Calculated properties

cubic trimanganese silicide (Fm-3m, #225); r2SCANh; heat of formation -0.07 eV atom⁻¹ [observed: formation enthalpy = -103 kJ/mol (298 K)]
NaCl-type calcium monotelluride; HSE06, corrected for spin-orbit coupling; heat of formation -1.84 eV atom⁻¹ [observed: formation enthalpy = -263.6 kJ/mol (B1, 298.15 K)]
cubic silicon hexaboride; B3LYP; heat of formation 0.45 eV atom⁻¹ [observed: SiB6 (phase not stated): formation enthalpy = -122 kJ/mol]
orthorhombic thallium lead triiodide (Cmcm, #63); HSE06; heat of formation -0.74 eV atom⁻¹
pyrite-type osmium(IV) sulfide (Pa-3, #205); revTPSS; heat of formation -0.29 eV atom⁻¹ [observed: formation enthalpy = -34.9 kcal/mol (298 K)]
orthorhombic LuFeO3; BLYP; heat of formation -2.49 eV atom⁻¹
B3 beryllium selenide; HSE06+D3; heat of formation -0.93 eV atom⁻¹
monoclinic germanium monophosphide; rev-vdW-DF2; heat of formation -0.01 eV atom⁻¹ [observed: formation enthalpy = -21 kJ/mol (298.15 K)]
beta-selenium(IV) chloride; HSE06+D3; heat of formation -0.44 eV atom⁻¹ [observed: formation enthalpy = -45 kcal/mol (298 K)]
B2 nickel monoaluminide (Pm-3m, #221); r2SCAN+rVV10; heat of formation -0.67 eV atom⁻¹ [observed: formation enthalpy = -120 kJ/mol, or -0.61 eV/atom (B2)]
orthorhombic strontium hafnium oxide (Pnma, #62); r²SCAN; heat of formation -3.69 eV atom⁻¹ [observed: formation enthalpy = -426.26 kcal/mol, or -3.6969 eV/atom (298 K)]
Tl4CdI6 (P4/mnc); PBE; heat of formation -0.64 eV atom⁻¹
orthorhombic Ba3Ho2P4S16 (Pbcn, #60); RPBE; heat of formation -1.13 eV atom⁻¹
dioptase (CuSiO3·H2O); r2SCAN+D3; heat of formation -1.70 eV atom⁻¹ [observed: formation enthalpy = -324.8 kcal/mol for CuSiO3(H2O) (dioptase)]
demicheleite-(Br) (BiSBr) (Pnma); BEEF-vdW; heat of formation -0.58 eV atom⁻¹ [observed: formation enthalpy = -168 kJ/mol, or -0.581 eV per atom (give or take 0.02, at 298 K, from decomposition pressures)]
TlCuSe2 (I-42d); vdW-DF-cx; heat of formation -0.17 eV atom⁻¹ [observed: formation enthalpy = -97.2 kJ/mol (298 K, EMF)]
orthorhombic yttrium(III) fluoride; r2SCAN+D4; heat of formation -4.52 eV atom⁻¹ [observed: formation enthalpy = -1718.8 kJ/mol (298 K)]
AlB2-type niobium diboride; PBEsol; heat of formation -0.79 eV atom⁻¹ [observed: formation enthalpy = -219 kJ/mol (298 K, calorimetry)]
tetragonal Cs2Ag2TiS4 (P42/mcm, #132); LDA; heat of formation -1.08 eV atom⁻¹
Ag6Mo10O33 (P-1); revPBE+D3 (remark: D3 may have made this false); heat of formation -1.45 eV atom⁻¹
Ti2GeC MAX phase (P63/mmc); BLYP; heat of formation -0.73 eV atom⁻¹
monoclinic KZn4(BO3)3 (P2/c, #13); vdW-DF2; heat of formation -2.17 eV atom⁻¹
γ-caesium lead triiodide; revPBE; heat of formation -1.04 eV atom⁻¹ [observed: formation enthalpy = -538.9 kJ/mol (solution calorimetry in DMSO)]
tetragonal holmium vanadate (I41/amd, #141); rVV10; heat of formation -3.23 eV atom⁻¹